Calculated properties

1. Mo2ZnN (space group P63/mmc): MS0 cell volume per atom 12.5 Å³/atom
2. cubic barium metatitanate (space group Pm-3m), +1.5% [001]/[110] shear strain: GGA-PBEsol minimum optical phonon frequency ω_min at the Γ point (imaginary modes negative) -180.7 cm^-1, mean high-frequency relative permittivity 6.769, directionally averaged long-wavelength refractive index 2.602; vs experiment: unstrained BaTiO3 (P4mm): electronic permittivity 5.76 (square of refractive index); unstrained BaTiO3 (cubic perovskite, Pm-3m): refractive index 2.4 (single crystal)
3. L10 VRh: SCAN cell volume per atom 13.2 Å³/atom; vs experiment: volume 13.58 Å³/atom (diffraction)
4. potassium pentachlorooxomolybdate(V) (K2MoOCl5) (space group I4mm), under uniaxial strain of -2% in the [100] direction: GGA-PBEsol cell volume per atom 24.8 Å³/atom; vs experiment: unstrained K2MoOCl5 (Pnma): volume 25.21 Å³/atom (diffraction)
5. Sr2RuAlSe6 (space group Fm-3m): OFR2 formation enthalpy -0.83 eV atom⁻¹
6. LiAgCrO4 (space group I-4): evGW@r²SCAN calculated band gap 5.55 eV
7. Ba3SrRh2O9 (space group P-3m1): r²SCAN cell volume per atom 15.6 Å³/atom
8. VPd5 (space group Cmmm), -1.6% biaxial strain in the (100) plane: MEAM (force field) cell volume per atom 14.4 Å³/atom
9. B11 TiAu (space group P4/nmm), under uniaxial strain of +1.6% in the [001] direction: SCAN calculated band gap 0.00 eV
10. CeAu2Si2 (space group I4/mmm): GGA-PBEsol optical reflectance for 589 nm light 52.60 %, real refractive index (589 nm) 3.052, k at 589 nm 3.055, real refractive index (193 nm) 1.515, k at 193 nm 2.191
11. Si7C (space group Pm), under biaxial strain of +1% in the (100) plane: MACE-MPA-0 (machine-learned potential) cell volume per atom 18.0 Å³/atom
12. Ba4SrO5 (space group I4/m): SCAN+rVV10 hole effective mass (harmonic mean over directions) 0.976 m_e
13. C6H18F2N2Pd (space group C2/m): HSE calculated direct band gap 4.347 eV
14. rhombohedral lanthanum gallium oxide (space group R-3c): GGA-PBEsol calculated band gap 3.69 eV; vs experiment: LaGaO3 (Pnma): band gap 4.4 eV
15. LaZnPO (space group R-3m): r²SCAN hole effective mass (harmonic mean over directions) 0.422 m_e
16. Eu2STe (space group P4/mmm), under uniaxial strain of +1% in the [100] direction: HSE net spin moment 3.49 μ_B/atom
17. Re3Pt12Cu (space group P4/mmm): r²SCAN (remark: doubtful: the cells may be in different spin or electronic states, so their differences needn't come from the stated change) cell parameter a 3.903 Å
18. La3YLu2O9 (space group P3m1): HSE calculated band gap 5.38 eV
19. FeIr3Ga2 (space group P4/mmm), under biaxial strain of +2% in the (110) plane: GGA-PBEsol mean density of states in a window of roughly ±0.2 eV centred on EF 0.517 states/eV per atom, spin polarization near the Fermi level -48.68 %, maximum atom-resolved spin moment 3.041 Bohr magnetons, average in-plane normal stress (+ tensile, − compressive) 7.075 GPa
20. LaCu2BiO2Se2 (space group Cmm2): GGA-PBEsol formation enthalpy -1.37 eV atom⁻¹
21. Bi2Sb2STe5 (space group P2/m): HSE06+D3 minimum first-shell distance around Bi 3.027 Å, distance from Bi to its farthest first-shell neighbor 3.173 Å
22. Ru5RhPt2 (space group P3m1), under uniaxial strain of +0.75% in the [11-20] direction: r²SCAN average transverse strain -0.210 %
23. NbS2H (space group R3m): HSE12s+SOC calculated band gap 2.35 eV
24. selenium(VI) fluoride (SeF6) (space group Im-3m), at 6 GPa: r²SCAN+D3(BJ) electron effective mass m* 0.72 m_e